We ran r2SCAN on Ta2VCN2 (Ama2) and found that its N(E) within ~0.4 eV of E_F is 0.279 states/eV per atom.

We ran PET-OMat-S (machine-learned potential) on HfZrTiN3 (P3m1) and found that its enthalpy of formation is -1.8 eV atom⁻¹.

We ran r2SCAN on ordered Cd0.25Zn0.75Te (R3m) and found that its wavenumber of the lowest-lying optical phonon at the Brillouin zone centre (negative if imaginary) is 28.70 cm⁻¹, its ⟨ε_∞⟩ is 7.826 and its n_avg (long-wavelength limit, mean over directions) is 2.797.

In the lab, Ni2Si (P63/mmc) shows a volume of 10.51 Å³/atom (diffraction). When Ni2Si (dinickel silicide) (P4/nmm) is calculated with PBEsol, the mean atomic volume is 11 A^3/atom.

When Nb3Ni2 (I4/mmm) is calculated with optB88-vdW, the enthalpy of formation is -0.1 eV atom⁻¹.

We ran HSE06 on SrCaCd4O6 (C2) and found that its density is 6.778 g/cm3, its mean distance to the closest neighbouring atom is 2.318 angstrom, its a-axis lattice constant is 5.822 angstrom, its cell length b is 10.21 angstrom, its cell parameter along the c axis is 5.856 angstrom and its β (conventional cell) is 108.7 deg.

When K2S2O5 (P21/m) (-1.5% biaxial strain in the (001) plane) is calculated with r2SCAN, the calculated min. direct gap is 3.882 eV.

We ran r2SCAN on BaHfSbP (Cm) and found that its enthalpy of formation is -1.1 eV atom⁻¹.

We ran PBEsol on Rb2LiIrBr6 (P-3m1) (biaxially strained by +2.4% in the (11-20) plane, cell otherwise fixed) and found that its wavenumber of the lowest-lying optical phonon at the Brillouin zone centre (negative if imaginary) is 16.82 cm⁻¹, its ⟨ε_∞⟩ is 3.438 and its n_avg (long-wavelength limit, mean over directions) is 1.854.

We ran r2SCAN on SrPdZn (P-6m2) and found that its density is 5.990 g/cm3, its mean distance to the closest neighbouring atom is 2.797 angstrom, its a-axis lattice constant is 4.386 angstrom, its cell parameter along the c axis is 4.317 angstrom and its Pd-site bond length averaged over the 3 nearest neighbours is 2.532 angstrom.

As measured, YCuSi (P63/mmc) has a volume of 18.49 Å³/atom (diffraction). When YCuSi (Cmcm) is calculated with PBEsol, the mean atomic volume is 18 A^3/atom.

We ran MACE-MPA-0 (machine-learned potential) on TiHfCN (I-4m2) and found that its Hill shear modulus is 194.0 GPa, its Hill Young's modulus E_H is 470.3 GPa, its elastic tensor component C11 is 568.6 GPa, its elastic tensor component C12 is 133.5 GPa, its elastic tensor component C13 is 125.5 GPa and its elastic tensor component C33 is 545.0 GPa.

When In5SnSb3Te (P1) (-3.6% strain along [010], no Poisson relaxation) is calculated with PBEsol, the wavenumber of the lowest-lying optical phonon at the Brillouin zone centre (negative if imaginary) is 41.13 cm⁻¹.

We ran r2SCAN on Cd2ZnSTe2 (Cm) and found that its calculated band gap is 1.2 eV.

Experimentally, Pd (Fm-3m) has a volume of 14.71 Å³/atom (diffraction). We ran MS2 on hcp palladium (P6_3/mmc) and found that its mean atomic volume is 15 A^3/atom.

We ran HISS+SOC on Hf2Ta3MoC6 (P-3m1) and found that its calculated band gap is 0.0 eV.